DFT results

Within DFT-LDA, Ga3AsSb2 (I-4m2, No. 119) ((001)-plane biaxial strain: +3%) is found to have a strain component in the direction normal to (001) of -2.981 %. MgPb5Se3Te3 (P3m1) was studied in r2SCAN+SOC, where its hole conductivity effective mass (directional harmonic mean) equals 0.504 m₀. Within r2SCAN meta-GGA, HfSe2 (P21/c) (-1% biaxial strain in the (100) plane) (remark: without LO-TO splitting) is found to have a highest optical phonon frequency at Γ of 248 cm-1. Within PBE+D3(BJ), PbHgTe2 (R3m, No. 160) ((0001)-plane biaxial strain: +2.4%) is found to have a hole conductivity effective mass (directional harmonic mean) of 0.349 m₀, a strain-induced change in total energy of 6.433 meV per atom and an average of the two in-plane principal stresses (tension taken as positive) of 1.126 GPa. SiSn (Fm-3m, No. 225) was studied in PET-OMAD-S (machine-learned potential), where its ΔHf equals 0.26 eV per atom. Within GGA-PBEsol, GaSb3Se2Te4 (Cm) is found to have a ΔHf of -0.18 eV per atom. In2SeS (P-6m2, No. 187) was studied in PBE0@PBE, where its calculated Eg (direct) equals 1.773 eV. Within SevenNet-0 (machine-learned potential), Ba3TaTi2O9 (P4/mmm) is found to have an atomic volume of 13.6 Å3/atom. A sheet of tantalum disulfide (TaS2) (+2% in-plane biaxial strain) was studied in GGA-PBEsol, where its density of electronic states g(E) within roughly 0.2 eV on either side of the Fermi level equals 0.535 states/eV per atom and its avg. in-plane σ2D (tension > 0) equals 2.298 N/m. RbKNb2O6 (P4/mmm, No. 123) (uniaxial strain ε = -1.6% along [001]) was studied in GGA-PBEsol, where its electron effective mass equals 0.38 m₀. Within GGA-PBEsol, Zr3Se (P6322) is found to have a density of electronic states g(E) within roughly 0.2 eV on either side of the Fermi level of 0.695 states/eV per atom. carbon (C) (Fd-3m, No. 227) (-1.5% strain along [110], no Poisson relaxation) was studied in r2SCAN+D3(BJ), where its strain-induced change in total energy equals 4.950 meV per atom and its stress along the uniaxial loading direction (positive for tension) equals -19.17 GPa. Within PET-OMat-S (machine-learned potential), hexagonal vanadium diboride is found to have an atomic volume of 7.9 Å3/atom. When it is measured, the volume is 7.93 Å³/atom (295 K, diffraction). Within Stillinger-Weber (force field), CdHgSeTe (P3m1, No. 156) ((0001)-plane biaxial strain: -2%) is found to have a strain-induced change in total energy of 6.687 meV per atom and an average of the two in-plane principal stresses (tension taken as positive) of -1.736 GPa. Within r2SCAN meta-GGA, alpha-germanium telluride (R3m, No. 160) is found to have an atomic volume of 27.7 Å3/atom. Experimentally, GeTe (Fm-3m) has a volume of 27.16 Å³/atom (diffraction). B2 nickel monoaluminide was studied in GGA-PBEsol, where its atomic volume equals 11.8 Å3/atom. In the lab, NiAl (Pm-3m) shows a volume of 11.96 Å³/atom (diffraction).